First-principles data

[r²SCAN] amorphous InGaZnO_x (In/Ga/Zn molar ratio 4/2/3), In atom (bonded to 5 O; 3.74 Å from the defect) at an O vacancy holding two H (charge 0; as two H on metals; the missing O was bonded to 3 In; nearest metals In at 1.9 Å, In at 2.2 Å, In at 2.3 Å, Zn at 2.9 Å and Zn at 3.2 Å) (remark: such values missed their lab check, which had only other elements; a learned potential made the glass): QCC C_Q for In-115 = 326 MHz, electric field gradient asymmetry parameter = 0.19
[a collision-limit estimate on r²SCAN-D4//PBE0-D3(BJ)] the gas-phase reaction InMe2(SiH3) → InMe2 + SiH3 (remark: not checked against measurements): upper bound on log10(k∞/s⁻¹) at 200 °C = -9.2, upper bound on log10(k∞/s⁻¹) at 300 °C = -4.6, upper bound on log10(k∞/s⁻¹) at 400 °C = -1.3
[transition-state theory on optB88-vdW//r²SCAN+rVV10] a-SiO2 (4.1 OH/nm²), reaction [C2H3O2]* + Ru(C6H6)(chd) → [C2H3O2]Ru(C6H6)* + chd (Ru(C6H6)(chd) = (benzene)(1,3-cyclohexadiene)ruthenium) at a full inhibitor layer of acetic acid (bound by AcOH + OH* → C2H3O2* + H2O; 3.4 per nm²), less one molecule per cell,, cell footprint 1.45 nm², gas pressure set to 10 Pa (remark: not checked against measurements; from a constrained structure, not a true saddle; one patch of a glass that a learned potential made; the constraint may raise the top; the slab has a lower form; the true top may be higher; with estimated vibrations): common logarithm of the forward reaction rate coefficient (per second, from the adsorbed state) at 250 °C = -15.2
[r²SCAN] Si dangling bond (backed by two Si and one O) near the interface of SiO2 on Si(001) (model 3), 0.7 Å into the Si from interface 2, total charge 0, reaction: Si• + H2O → Si-OH + H (remark: one path at one site in one model; the released atom ends up bonded, not free; an end point may not be fully relaxed; not checked against measurements): initial-state energy relative to the isolated neutral dangling bond and gas-phase H2O = 0.85 eV, ΔETS vs. DB⁰ + H2O(g) = 0.91 eV, EFS relative to neutral DB + H2O(g) = -0.13 eV
[HSE06 on r²SCAN geometries] amorphous InGaZnO4, Ga atom (bonded to 4 O at 1.85 to 1.89 Å), defect-free, quenched sample 1 (remark: such values missed their lab check; a learned potential made the glass): quadrupole interaction constant C_Q of the ⁷¹Ga nucleus = 13.1 MHz
[transition-state theory on r²SCAN+rVV10] Mo(110) with a terrace I coverage of 3.6 nm⁻², etch step *MoI2 + *I → MoI3(g) (the Mo is an adatom, and takes I from the terrace), in-plane supercell area: 1.12 nm2 (remark: not checked against measurements; a higher saddle may lie on the way; another form of the site takes a further ligand with no barrier; the products lie above the transition state): decimal logarithm of the rate constant for surmounting the barrier (s⁻¹) at T = 25 °C = 8.7, decimal logarithm of the rate constant for surmounting the barrier (s⁻¹) at T = 250 °C = 10.2, decimal logarithm of the rate constant for surmounting the barrier (s⁻¹) at T = 600 °C = 11.1
[HSE06] sapphire (Al2O3), carbon-for-oxygen substitution (C_{O}), charge -1, spin 1/2, about C2 symmetry, nucleus: Al with 6 O at 1.86 to 1.96 Å, 4.67 Å from the atom with the most spin, mean of 2 alike (remark: the isotropic part lacks core polarization): smallest-magnitude principal component of A(²⁷Al) = 8.02 MHz, principal ²⁷Al hyperfine coupling of second-largest magnitude = 8.04 MHz, largest-magnitude principal value of the ²⁷Al hyperfine tensor = 10.9 MHz
[scalar-relativistic r²SCAN] an isolated pair of neutral Cl and Ru atoms, lowest electronic state found, positive if the Ru end is positive: electric dipole moment μ(r = 2 Å) = 3.10 D
[binary-encounter-Bethe (BEB) theory on Hartree-Fock orbitals with an ωB97M-V threshold] gaseous SiMe3(OiPr), name: isopropoxytrimethylsilane (remark: not checked against measurements): σ_ion (total, electron impact, 10 eV) = 0.0523 Å², σ_ion (total, electron impact, 12 eV) = 0.351 Å², σ_ion (total, electron impact, 15 eV) = 1.64 Å², σ_ion (total, electron impact, 20 eV) = 6.30 Å², σ_ion (total, electron impact, 30 eV) = 13.3 Å², σ_ion (total, electron impact, 50 eV) = 19.4 Å²
[r²SCAN+rVV10] polar Pca2₁ phase of ZrO2 doped with N on 3.12% of anion sites and compensated by vacancies on 1.56% of O sites, Zr32O61N2 cell, single-domain (001) film at 0% equibiaxial strain, index 1 for the long axis and 3 for the direction of polarization with respect to fluorite (remark: not checked against measurements): piezoelectric tensor component e33 = -1.26 C/m2, piezoelectric tensor component e31 = -1.32 C/m2, piezoelectric tensor component e32 = -1.66 C/m2, piezoelectric tensor component e15 = -0.18 C/m2, piezoelectric tensor component e24 = 0.70 C/m2
[r²SCAN+rVV10] SiOₓ glass (x = 1.75, simulated as Si40O70), reaction Si-Si + H2O → Si-OH + H-Si of one molecule with one Si-Si bond, at one 2.29 Å bond picked for a low transition state and as typical, with the attacked Si bonded to 3 O and 1 Si, and the leaving Si to 3 O and 1 Si at angles of 100°, 109° and 120° to the bond (remark: this method missed its lab check on reaction energies; the glass is a bond-switching model): ΔrE relative to the infinitely separated molecule and glass, negative if exoergic = 0.12 eV
[LC-ωPBE-D3(BJ)/SMD//B3LYP-D4] aqueous reaction of HF with the hydrogen-terminated Si10 cage that cleaves the Si(OH)2-Si bond at an edge site representing the (100) surface, with 3 extra explicit water molecules and 1 M etchant, via an associative route (remark: this method missed its lab check; the vibrations don't confirm a saddle): free energy of the Si–Si cleavage transition state TS2 at 25 °C relative to the reactants at infinite separation = 78.9 kJ/mol
[HSE06 on r²SCAN+rVV10 geometries] a free-standing (001) film of 6 cation layers cut from polar orthorhombic (Pca21) HfO2, polar axis c, with 2 H2O taken up on each face and 1 × (H⁺ taken off on the positive face and H⁺ added on the negative face) per 26 Å² cell (remark: not checked against measurements; sensitive to the arrangement of H): E_vac(P+ face) − E_vac(P− face) = 0.88 eV
[HISS] interstitial O in non-crystalline In-Ga oxide of metal ratio In:Ga = 3:1, at a site where it rests at charge 0 as a peroxide ion, with O bonded to Ga at 2.03 Å, Ga at 2.03 Å, In at 2.22 Å, and O bonded to In at 2.25 Å, In at 2.29 Å (remark: a learned potential made the glass; not checked against measurements, and a related check on crystals missed; one site in one model): Ec − ε(2-/0) = 1.26 eV, ε(2-/0) − Ev = 2.03 eV
[scalar-relativistic MP2] pair of neutral Ar and Os atoms in vacuum, lowest-lying state found, central collision (b = 0), energy in the centre-of-mass frame (remark: not checked against measurements): r_min at 300 eV = 0.839 Å, r_min at 1000 eV = 0.605 Å
[LAK] Si_Hf substitution in the TiN(001)/amorphous HfO2/TiN(001) sandwich containing 5.2 extra O per nm², 3.1 Å from the electrode's outer plane at interface 1, in the amorphous HfO2, at a site bonded to 1 N + 7 O, 8.6×10¹³ per cm² (remark: one site in one model; the defect moves or rebonds away from this site; not checked against measurements): E_form at the electrode EF (vs. Si and hcp Hf) = 2.94 eV
[rev-vdW-DF2] Ta3N5 in Cmcm: mean atomic volume = 13 Å³/atom; vs experimental value: volume 12.82 Å³/atom (diffraction)
[transition-state theory on r²SCAN+rVV10 (no better than guessing on published processes)] pair of bare Ru(0001) and, as its reference, amorphous SiO2 with 4.1 OH/nm², initial uptake of RuO4 after the inhibitor acetic acid (100 Pa; a layer with a one-molecule gap in each cell wherever it stays), precursor pressure of 10 Pa (remark: this method missed its lab check on sticking probabilities; first steps on ideal surfaces, not a film's selectivity; one patch of a glass that a learned potential made; the slab has a lower form; this approach missed its lab check on selectivity; uptake on Ru(0001) is rough): log10 of the uptake rate ratio of Ru(0001) to SiO2 at 150 °C = 13.3, log10 of the uptake rate ratio of Ru(0001) to SiO2 at 250 °C = 11.6
[RPBE] silicon atom in place of aluminum at the Σ5 [001](310) symmetric tilt grain boundary in L12 Al3Sc, 1 solute atom per 1.06 nm² (remark: not checked against measurements): free-surface minus interface segregation energy per solute atom (Rice-Wang, negative = embrittling), with the solute at its as-cleaved surface site = -0.23 eV
[HSE06 on r²SCAN+rVV10 geometries] layered hexagonal AlN co-doped with 25 cat% Ca and 25 cat% Zr, held flat, fully relaxed Al24Ca12Zr12N48 supercell, one special quasi-random structure (remark: not checked against measurements): valence band offset relative to the wurtzite phase (anion-aligned) = 0.31 eV, ΔCBM vs. wurtzite, anion alignment = -0.38 eV
[binary-encounter-Bethe (BEB) theory on Hartree-Fock orbitals with an ωB97M-V threshold] gaseous Zr(tBu)Cl3, name: (tert-butyl)trichlorozirconium (remark: not checked against measurements; Hartree-Fock's electronic state may differ from DFT's): σ_ion (total, electron impact, 70 eV) = 22.9 Å², σ_ion (total, electron impact, 100 eV) = 22.3 Å², σ_ion (total, electron impact, 200 eV) = 17.6 Å², σ_ion (total, electron impact, 500 eV) = 10.2 Å², σ_ion (total, electron impact, 1000 eV) = 6.18 Å²
[r²SCAN] amorphous In-Ga oxide (In:Ga = 1:1), Ga atom (bonded to 5 O; 3.71 Å from the defect) at an O vacancy holding one H (charge -1; as H on metal; the missing O was bonded to 1 In and 2 Ga; nearest metals Ga at 1.9 Å, Ga at 2.0 Å, In at 2.2 Å, In at 3.1 Å and Ga at 3.2 Å) (remark: not checked against measurements; a learned potential made the glass; it may ionize in a larger cell; metals trap two of the electrons, and in HSE06 such forms are almost never as stable as charge +1; without the cell's charged background, about 0.2 eV higher per unit of positive charge; with the core hole its sign may differ): Ga 1s binding energy shift without final-state effects, relative to the Ga average in the defect-free film = -0.08 eV, defect-induced initial-state shift in the Ga 1s binding energy of the same atom = 0.03 eV
[PBE0-D3(BJ)] gas-phase reaction Sn(tBu)(NMe2)3 + HF → SnF(NMe2)3 + isobutane (remark: not checked against measurements): reaction enthalpy ΔHr at T = 298 K = -86.2 kJ/mol, reaction entropy at 298 K and 1 bar = 37 J/(mol K)
[transition-state theory on rev-vdW-DF2//r²SCAN+rVV10] amorphous Si3N4 film surface with NH2 and NH site densities of 4.3 and 4.3 nm⁻², respectively, reaction Hthd → thd* + H* (by O-H scission, opening one of the surface's Si-N bonds; Hthd = 2,2,6,6-tetramethyl-3,5-heptanedione (enol)), cell footprint 2.33 nm², gas pressure set to 10 Pa (remark: this method missed its lab check on sticking probabilities; its edge-sharing tetrahedra may be unusually reactive; one patch of a glass that a learned potential made; the product can fall back, so it assumes a further step that takes 1 s; the slab has a lower form; with estimated vibrations): log10 of the net rate per site in s⁻¹ at 150 °C, ignoring competing reactions = -11.0, log10 of the net rate per site in s⁻¹ at 250 °C, ignoring competing reactions = -11.8, log10 of the net rate per site in s⁻¹ at 350 °C, ignoring competing reactions = -12.4, log10 of the net rate per site in s⁻¹ at 450 °C, ignoring competing reactions = -12.8
[ωB97X-D3(BJ)] transition state for the gas-phase protolysis reaction MoO2Br2 + H2O2 → MoO2(OOH)Br + HBr, on the singlet surface: length of the developing hydrogen–bromine bond = 1.65 Å, MBO of the forming H–Br bond = 0.57
[RPBE//rev-vdW-DF2] SiI3N(CH3)2* → SiI2N(CH3)2* + I* on the Si-terminated tetragonal MoSi2(112) surface (remark: not checked against measurements): reaction energy with each species adsorbed separately = -1.60 eV
[HSE06-D3(BJ)//r²SCAN+rVV10] native copper oxide modeled as Cu2O(100) with 5.6 bridging OH nm⁻², reaction C2H5O* + H2 → EtOH + H* at a full inhibitor layer of ethanol (bound by EtOH + OH* → C2H5O* + H2O; 5.6 per nm²), 1.43 nm² periodic slab model (remark: r2SCAN+rVV10 missed its lab check on layers' densities and losses): reaction barrier from the adsorbed state = 1.19 eV, TS energy relative to separated reactants = 1.13 eV, E(separated products) − E(separated reactants) = 0.20 eV
[one-shot HSE06 on r²SCAN+rVV10 orbitals and geometries] free-standing (100) slab of nonpolar orthorhombic (Pbcn) Hf0.5Zr0.5O2 with 6 cation layers, indices in the a, b, c = 4.9, 5.7, 5.2 Å setting, Hf/Zr alternating plane by plane, after adsorption of 1 H2O per side per 30 Å² cell (remark: not checked against measurements; sensitive to the arrangement of H; the k-mesh can miss a band edge): IP (average of both sides) = 7.58 eV, electron affinity χ (two-surface average) = 2.00 eV, calculated band gap (counting any surface states) = 5.6 eV
[PBEsol on r²SCAN geometries] Ru_Ta substitutional defect in amorphous TaB2, mean value over the sites sampled (remark: not checked against measurements; a learned potential made the glass; sites were chosen for an easy hop of the host's atom): defect-pair binding energy with a neighbouring V_Ta (positive: attractive, negative: repulsive) = -0.01 eV, energy barrier for hopping into an adjacent Ta vacancy = 1.11 eV, vacancy-assisted diffusion activation energy measured from the Ta self-diffusion value (difference of migration barriers, less the binding to the vacancy) = -0.85 eV
[transition-state theory with Eckart tunneling on ωB97M-V//ωB97X-D3(BJ)] the gas-phase protolysis GeH4 + N2H4 → GeH3NHNH2 + H2 (remark: this method missed its lab check on rates): log10 of the high-pressure-limit rate constant (cm³ molecule⁻¹ s⁻¹) at 100 °C = -39.8, log10 of the high-pressure-limit rate constant (cm³ molecule⁻¹ s⁻¹) at 200 °C = -34.2, log10 of the high-pressure-limit rate constant (cm³ molecule⁻¹ s⁻¹) at 300 °C = -30.4, log10 of the high-pressure-limit rate constant (cm³ molecule⁻¹ s⁻¹) at 400 °C = -27.6
[r²SCAN] antipolar orthorhombic (Pbca) Hf0.5Zr0.5O2 doped with 6.25 cat.% Ge, in-plane lattice fixed to the polar phase's (001) plane at 0% biaxial strain, most stable orientation of this phase, one Hf15Zr15Ge2O64 special quasirandom structure (remark: not checked against measurements): shortest lattice parameter of the pseudocubic cell = 4.998 Å, second-longest pseudocubic lattice parameter = 5.028 Å, max(apc, bpc, cpc) = 5.302 Å
[PBEsol ΔSCF on r²SCAN+rVV10 geometries] 4H-SiC(0001), with one OH on each top Si atom, surface C atom (bonded to O and 3 Si; 2.2 Å below the adsorbate-free surface's top heavy atom) beside reacted F2 (split into F (on Si) and HF (with H from the slab, with no bond to the surface)), coverage 1.02 per nm² (remark: an idealized termination; other products may be lower): C 1s core-level binding energy (CLBE, from the surface's pre-adsorption vacuum level, aligned to one measured peak) = 289.22 eV, C 1s core-level shift with respect to the substrate line = 1.36 eV